DFT results

Formula & Symmetry & Case & Functional & Remark & Volume per atom [A^3/atom] & lab value \\
\hline
Rb2PbCl4 & C2/m & - & WC & - & 32 & - \\
Au$_2$Mg$_3$Pt & P4/mmm & - & PET-OMAD-S (machine-learned potential) & - & 17 & - \\
Ag$_2$IrMn$_3$ & Pm & - & CHGNet 0.3.0 (machine-learned potential) & doubtful & 15 & - \\
Mo$_3$N$_5$Nb$_2$ & P$\bar{6}$m2 & - & DFT (r2SCAN) & - & 10 & - \\
CuNb$_2$ & P6$_3$/mmc & at a pressure of 5 GPa & DFT (PBEsol) & - & 15 & - \\
Pt2NiAg3 & C2/m & - & EAM (force field) & - & 15 & - \\
Ga$_2$Te$_3$ & Imm2 & - & MS1 & - & 33 & - \\
ordered Ta$_{2.75}$Nb$_{0.25}$Cr & Pm$\bar{3}$m & uniaxially strained by +2% along [111] & DFT (r2SCAN) & - & 16 & - \\
AuBa$_2$FO$_2$ & R$\bar{3}$m & - & hybrid DFT (HSE06) & - & 23 & - \\
RaSb2O6 & P-31m & -1.5% biaxial strain in the (0001) plane & hybrid DFT (HSE06) & - & 16 & - \\
Bi$_2$Lu$_3$P & P$\bar{3}$m1 & - & DFT (r2SCAN) & - & 27 & - \\
Fe$_5$NiPd$_3$Pt & P4mm & - & SevenNet-l3i5 (machine-learned potential) & - & 14 & - \\
C$_5$H$_{10}$N$_{10}$O$_2$ & P$\bar{1}$ & at a pressure of 0.5 GPa & r²SCAN+D3(BJ) & doubtful: the cell isn't fully relaxed & 10 & C5H10N10O2 (P-1) at ambient pressure: volume = 10.41 Å³/atom (100 K, diffraction) \\
PbPd$_8$Sn$_3$ & Pm & uniaxially strained by -3% along [100] & PET-OMat-S (machine-learned potential) & - & 17 & - \\
AlZn$_2$Zr$_5$ & I4/mmm & - & BEEF-vdW & - & 20 & - \\
BaCaHf$_2$O$_{12}$Sr$_2$Ti$_2$ & R3m & - & DFT (PBEsol) & - & 13 & - \\